DFT results

powellite (calcium molybdenum oxide); DD-r2SCANH; calculated smallest direct gap 5.832 eV; vs experimental value: band gap = 3.87 eV (powder, optical band gap)
carbon disulphide (CS2) (P4_2/mnm); r2SCAN+rVV10; calculated smallest direct gap 3.116 eV
RaBi2O6 (P-31m); LAK; calculated smallest direct gap 1.631 eV
In4Al2Sb3As3 (P-4m2), ε_biax = +2.4% in the (001) plane, all other strains zero; M08-HX; calculated smallest direct gap 2.426 eV; median energy of the optical transitions 6.115 eV
MgHg3S4 (R3m); evGW0@r2SCAN; calculated smallest direct gap 0.860 eV
C8H4N2Se2 (P2_1/c), P = 0.5 GPa; LDA; calculated smallest direct gap 2.708 eV
C6HI2N3O6 (C2); HSE06+D3(BJ); calculated smallest direct gap 2.779 eV
AGS (AgGaS2) (P3m1), +3% uniaxial strain parallel to [11-20]; GW (G0W0@HSE06); calculated smallest direct gap 2.011 eV; vs experimental value: unstrained AgGaS2 (I-42d): band gap = 2.73 eV (direct)
K4Na2SbBi (P-6m2); HSE06; calculated smallest direct gap 0.597 eV
In3PAs2 (Imm2), +0.8% biaxial strain in the (001) plane; r²SCAN; calculated smallest direct gap 0.303 eV; vs experimental value: unstrained In3PAs2 (alloy, F-43m): band gap = 0.7 eV (0 K, transmission edge and photoluminescence)
CaSnCl6 (R-3), lattice fixed to that of CaTiCl6; HSE06; calculated smallest direct gap 4.370 eV; shear modulus (Hill average) 13.55 GPa; Young's modulus (Hill average) 34.30 GPa; elastic constant C11 38.80 GPa; elastic constant C12 10.05 GPa; elastic constant C13 19.80 GPa
BaSrO4 (C2/m), at 12 GPa; M11; calculated smallest direct gap 9.424 eV
InPbIO6 (P312); B3LYP; calculated smallest direct gap 3.720 eV
Te2O2SeS (Pm), -2% biaxial strain in the (001) plane; r2SCAN+D3(BJ); calculated smallest direct gap 2.002 eV
potassium molybdate(VI) (K2MoO4) (Fd-3m); HSE06; calculated smallest direct gap 6.318 eV
Ga2Al4P5As (P3m1), under biaxial strain of -1.5% in the (0001) plane; r²SCAN; calculated smallest direct gap 2.277 eV